In experiments on CdGeAs2 (I-42d), the band gap is 0.57 eV. Within HSE06, CdGeAs2 in C2 is found to have a computed bandgap energy of 0.00 eV.
TiSi$_{2}$C$_{3}$ in No. 119 (uniaxial [001] strain of -0.75%) was studied in r2SCAN, where its lattice parameter a equals 3.158 Å, its cell length c equals 13.51 Å, its ρ equals 3.452 g cm⁻³, its mean nearest-neighbour (NN) spacing equals 1.916 Å, its minimum distance from Ti to its nearest neighbors equals 2.019 Å and its d$_{max}$ from Ti to its first coordination shell equals 2.019 Å.
Within r2SCAN, SnGeSi$_{4}$ in No. 156 is found to have a volume per atom of 22.8 A^3/atom.
Within HSE06, AuGeAs$_{2}$ in No. 12 (-0.75% isotropic strain within the (010) plane) is found to have a D(E) averaged from about 0.2 eV below to about 0.2 eV above E$_{F}$ of 0.246 states/eV per atom, a mean Fermi speed of 10.46 10⁵ m/s, a strain-induced change in total energy of 0.994 meV atom⁻¹ and an average of the two in-plane principal stresses (tension taken as positive) of -1.181 GPa.